## InAl₅As₆ (R3)
DFT (LDA) results
cell volume per atom: 23.0 Å^3/atom

## Y₂HfN₃ (P-3m1)
DFT (r2SCAN) results
cell volume per atom: 13.4 Å^3/atom

## NaK₂Rb₂F₅ (C2/m)
r2SCAN+SOC results
cell volume per atom: 18.8 Å^3/atom

## NbRuSi (P-6m2)
rev-vdW-DF2 results
cell volume per atom: 15.0 Å^3/atom

## Zr₃MnO (Pm-3m), -1% axial strain in the [110] direction
DFT (PBEsol) results
cell volume per atom: 16.7 Å^3/atom

## GaAlN₂ (I-42d), -2.25% (001) biaxial strain
PET-OMat-S (machine-learned potential) results
cell volume per atom: 10.9 Å^3/atom

## hcp Au
BLYP results
cell volume per atom: 19.6 Å^3/atom
expt.: volume = 17.77 Å³/atom (diffraction)

## ScAuAg (I4mm)
SCAN results
cell volume per atom: 18.0 Å^3/atom

## scheelite-type CaWO₄, -3% axial strain in the [001] direction
DFT (r2SCAN) results
cell volume per atom: 12.8 Å^3/atom
expt.: unstrained CaWO4 (I41/a): volume = 13.04 Å³/atom (298 K, diffraction)

## Mg₆ZnO₇ (I4/mmm), +2.4% (110) biaxial strain
DFT (PBEsol) results
cell volume per atom: 9.7 Å^3/atom

## Pb₃Ga₃Ge₂SbO₁₄ (P321)
DFT (PBEsol) results
cell volume per atom: 13.8 Å^3/atom

## InGaAl₂As₂Sb₂ (P2)
DFT (PBEsol) results
cell volume per atom: 27.0 Å^3/atom

## MgCd₃S₂Se₂ (R3m)
DFT (r2SCAN) results
cell volume per atom: 26.4 Å^3/atom

## Ta₂Mn (I4/mcm)
DFT (r2SCAN) results
cell volume per atom: 16.1 Å^3/atom

## LiZnSbO₄ (I-4)
PBEsol+U results
cell volume per atom: 13.7 Å^3/atom

## Ta₃Mn₃Ir₃Al₂Tl (Imm2), -2.25% (001) biaxial strain
r2SCAN+rVV10+SOC results
cell volume per atom: 14.2 Å^3/atom

## Ti6HfSiC4 (P-6m2)
HSE12s results
cell volume per atom: 12.6 Å^3/atom

## AsSI (C2/m)
DFT (LDA) results
cell volume per atom: 25.5 Å^3/atom

## Sr₂CdI₆ (P-31m)
HSE06+D3 results
cell volume per atom: 44.2 Å^3/atom

## V3CrW2 (Amm2)
DFT (r2SCAN) results
cell volume per atom: 13.7 Å^3/atom

## PtNbSe₄ (P2/m)
GFN1-xTB (tight binding) results
cell volume per atom: 18.2 Å^3/atom

## Sr₂TaNbF₁₄ (Pm), -1.5% (001) biaxial strain
DFT (PBEsol) results
cell volume per atom: 12.9 Å^3/atom

## MgCdSn₂P₂As₂ (P1)
DFT (PBEsol) results
cell volume per atom: 26.3 Å^3/atom

## RbKZnO₂ (I4mm)
SevenNet-l3i5 (machine-learned potential) results
cell volume per atom: 22.9 Å^3/atom

## Cd₃HgSe₄ (R3m)
DFT (LDA) results
cell volume per atom: 27.7 Å^3/atom

## ScSeCl (Pmmn)
HSE06+D3 results
cell volume per atom: 25.4 Å^3/atom

## LaSc₂NO₂ (P-3m1)
WC results
cell volume per atom: 12.6 Å^3/atom

## Sr4Zn3HgAs4 (P1)
hybrid DFT (HSE06) results
cell volume per atom: 26.3 Å^3/atom

## tetragonal YC₂, +2% (001) biaxial strain
rev-vdW-DF2 results
cell volume per atom: 14.3 Å^3/atom
expt.: unstrained YC2 (I4/mmm): volume = 13.95 Å³/atom (diffraction)

## CsAg₂RhF₆ (R-3), +0.8% axial strain in the [11-20] direction
DFT (r2SCAN) results
cell volume per atom: 17.7 Å^3/atom

## BaCaZn₂Si₂ (P-3m1)
HSEsol results
cell volume per atom: 23.2 Å^3/atom

## GaAgTe₄ (P2/m), at a pressure of 1 GPa
hybrid DFT (HSE06) results
cell volume per atom: 27.5 Å^3/atom